Calculated properties

carrollite (Co2CuS4) by DFT (LDA) (remark: doubtful: it includes the strain energy of another functional's geometry) → formation enthalpy -0.64 eV per atom
γ′-Ni3Ga, (111) surface plane, 8.1-Å-thick slab by DFT-PBEsol (remark: doubtful) → magnetization M 0.19 μB per atom
KLiAgI3 in Pmm2, neutral Li vacancy, 24-atom cell, from the pure elements by DFT (LDA) (remark: doubtful) → defect formation enthalpy ΔH_f 2.86 eV
HfZrC2 in P-6m2, (11-20) surface, 8.3 Å film by PW91 → DOS near E_F (about ±0.2 eV) 0.381 states/eV per atom
pyrite-type PdSe2, (100) surface plane, 6.2-Å-thick slab by DFT-PBE → DOS near E_F (about ±0.2 eV) 0.245 states/eV per atom
ordered Si2.5Ge0.5C2 in Imm2, B dopant on a C site (B_C) (site 1 of 2), dopant: B, 12.5% by DFT-r2SCAN → lattice parameter along the a axis 3.151 angstrom, b-axis lattice constant 16.50 angstrom, c-axis lattice parameter 4.671 angstrom, average nearest-neighbor distance at the 4-coordinate dopant site 1.969 angstrom, volume change per atom 1.931 %
cubic Na3Bi, (110) surface plane, 8.1-Å-thick slab by PET-MAD-S 1.6 (machine-learned potential) → E_surf 0.41 J/m2
β-GaS in P63/mmc by SevenNet-l3i5+D3(BJ) (machine-learned potential) → average volume per atom 21.5 Å³ per atom [experiment: volume = 21.57 Å³/atom (diffraction)]
BiSbTe3 in P2/m, 2D form, 1-layer slab by PBE+D3(BJ) → computed minimum direct band gap 1.043 eV
CuAgO in Cmme by DFT-r2SCAN → formation enthalpy -0.36 eV per atom
W in Im-3m, (110) surface, 11.2 Å film by vdW-DF-cx (remark: doubtful: it includes the strain energy of another functional's geometry) → E_surf 3.80 J/m2 [experiment: W (Im-3m): mean surface energy = 2.9 J/m² (crystal-vapour)]
B11 TiAg, (100) surface plane, 10.2-Å-thick slab by DFT-PBE → mean distance to the closest neighbouring atom 2.798 angstrom, geometric slab thickness excluding atomic radii 8.822 angstrom, shortest nearest-neighbor distance 2.666 angstrom
MoCo3 in Pm-3m, (111) surface plane, 6.1-Å-thick slab by DFT-PBEsol → mean distance to the closest neighbouring atom 2.469 angstrom, geometric slab thickness excluding atomic radii 4.026 angstrom, shortest nearest-neighbor distance 2.466 angstrom
La5YO9 in P3m1, neutral La vacancy (site 2 of 5), 45-atom cell, from the pure elements by DFT-PBE → defect formation enthalpy ΔH_f 12.13 eV
TaTiC2 in P4/mmm by PET-MAD-S 1.6 (machine-learned potential) → average volume per atom 10.7 Å³ per atom
Li2TaNbO6 in R3 by DFT-HSE06 → computed band gap 5.65 eV